Simulation summary

| crystal | symmetry | case | theory | remark | result | measured |
|---|---|---|---|---|---|---|
| Na4CrPtF12 | R-3m, rhombohedral | - | PET-OMat-S (machine-learned potential) | - | lowest optical-branch frequency at the BZ center (negative for an imaginary mode) -128.5 cm^-1 | - |
| IGZO | R3m, rhombohedral | -3.6% uniaxial strain along [0001], other dimensions held | BLYP | - | calculated band-gap energy 1.2 eV | unstrained InGaZnO4 (R-3m): band gap = 3.5 eV (single crystal) |
| MnFe2Ni9 | Cmmm, orthorhombic | - | DFT-LDA | - | average DOS within approximately ±0.4 eV of the Fermi level 0.963 states/eV per atom; spin polarization near EF -23.36 %; maximum local spin moment 3.005 μ_B | - |
| EuGa2As2 | P2/m, monoclinic | - | PBE+U | - | lattice constant a 9.637 Å; unit-cell parameter b 4.098 Å; c lattice constant 12.62 Å; β (conventional cell) 95.50 degrees | a = 9.495, b = 4.029, c = 12.424 Å (single crystal, 100 K, single-crystal X-ray diffraction, on the paper's own axes) |
| Bi2InGaO6 | P-6m2 | - | PBEsol0 | - | calculated minimum direct band gap 3.710 eV | - |
| WReSe4 | P-6m2 | at 1 GPa | rSCAN | doubtful: a missing or small moment may come from starting with too little spin, or none | average DOS within approximately ±0.2 eV of the Fermi level 0.638 states/eV per atom | - |
| Cu3Au2Ag3Sn4 | P2/m, monoclinic | - | DFT (PBE) | - | mean distance d_avg of the 12 nearest atoms from the Cu site 3.045 Å | - |
| Ba3SrZr2O8 | Amm2, orthorhombic | +3% uniaxial strain along [001] | DFT (PBEsol) | - | calculated minimum direct band gap 3.224 eV | - |
| LuSc3Ga2Al2O12 | R3 | -1.2% uniaxial strain along [0001] | DFT (PBE) | - | energy relative to the unstrained structure 0.925 meV/atom; σ_uniaxial (tensile > 0) -2.307 GPa | - |
| rhombohedral aluminum carbide | - | +4.5% biaxial strain in the (11-20) plane, other dimensions held | DFT (PBEsol) | - | calculated band-gap energy 1.0 eV | unstrained Al4C3 (R-3m): band gap = 3.0 eV (approximate value) |
| Fe3CoNi | Fmm2, orthorhombic | - | DFT (PBE) | - | average DOS within approximately ±0.2 eV of the Fermi level 0.749 states/eV per atom; spin polarization near EF -48.66 %; maximum local spin moment 2.598 μ_B | - |
| LaLi2 | P6/mmm, hexagonal | - | PET-MAD-S 1.6 (machine-learned potential) | - | formation enthalpy 0.1 eV atom⁻¹ | - |
| BaSrHf2O6 | Fm-3m, cubic | -1.5% biaxial strain in the (001) plane | PET-OMAD-S (machine-learned potential) | - | energy relative to the unstrained structure 7.922 meV/atom; mean in-plane normal stress in the tension-positive convention -6.231 GPa | - |
| NbW4MoC6 | P-6m2, hexagonal | - | DFT (PBEsol) | - | lattice constant a 2.917 Å; c lattice constant 17.01 Å; volumetric mass density 13.20 g/cm³; mean nearest-neighbor separation 2.187 Å; minimum distance from W to its nearest neighbors 2.164 Å; maximum distance from W to its first-shell neighbors 2.210 Å | - |
| V2Te3 | R-3, rhombohedral | - | DFT (PBE) | - | volume per atom 25 A^3/atom | - |
| cubic perovskite lead metastannate | - | - | B3PW91 | - | calculated minimum direct band gap 4.149 eV | PbSnO3 (Fd-3m): band gap = 2.8 eV (powder, UV-vis diffuse reflectance) |